Simulation summary

barite (BaSO4) was studied in AM05, where its length of lattice vector a equals 8.906 Å, its b equals 5.476 Å and its c lattice constant equals 7.188 Å. In experiments on BaSO4 (Pnma), a = 8.872, b = 5.452, c = 7.149 Å (powder XRD at ambient conditions, on the paper's own axes). Within vdW-DF2, I4 Si1 [Pa-3] is found to have a length of lattice vector a of 12.305 Å. Measurements on I4 Si1 (Pa-3) find a = 12.01 Å (cubic). Within optB86b-vdW, A15 Nb3Ge [Pm-3n] is found to have a heat of formation of -0.3 eV per atom. B1 Br3 O7 Pb7 [C2/c] was studied in hybrid DFT (HSE06), where its computed VBM–CBM gap equals 3.0 eV. Within r2SCAN0, antifluorite Na2S [Fm-3m] is found to have a heat of formation of -1.3 eV per atom. As measured, it has a formation enthalpy of -372 kJ/mol (cubic, 298 K). O3 Sc1 Sm1 [Pnma] (at the r²SCAN equilibrium geometry) was studied in DD-RSH-CAM (remark: 4f levels left out), where its computed smallest valence-to-conduction band separation at the same k-point equals 7.65 eV. Measurements on O3 Sc1 Sm1 (Pnma) find an optical gap of 5.55 eV (from extrapolating the direct absorption edge, at an unstated temperature, by spectroscopic ellipsometry, on a film). 3R-AgInO2 was studied in r2SCAN0, where its heat of formation equals -1.2 eV per atom. Ga1 Zr2 [I4/mcm] was studied in r2SCAN0, where its heat of formation equals -0.6 eV per atom. As measured, Ga1 Zr2 (I4/mcm) has a formation enthalpy of -160.2 kJ/mol (powder, high-temperature direct synthesis calorimetry). Within r2SCANh, KY(TeO3)2 [Pnma] (on the r2SCAN structure) is found to have a computed smallest valence-to-conduction band separation at the same k-point of 4.14 eV. zincblende CdTe [F-43m] was studied in r2SCAN+rVV10, at 300 K with vibrations, where its volume per atom equals 35 Å^3/atom. Measurements on it find a volume of 34.01 Å³/atom (diffraction). rocksalt EuS [Fm-3m] was studied in DFT (PBE), where its spin moment of europium equals 6.70 Bohr magnetons. A15 V3Sn [Pm-3n] was studied in optB88-vdW, where its heat of formation equals 0.0 eV per atom. In the lab, V3Sn (Pm-3n) shows a formation enthalpy of -66.9 kJ/mol (cubic, 298 K).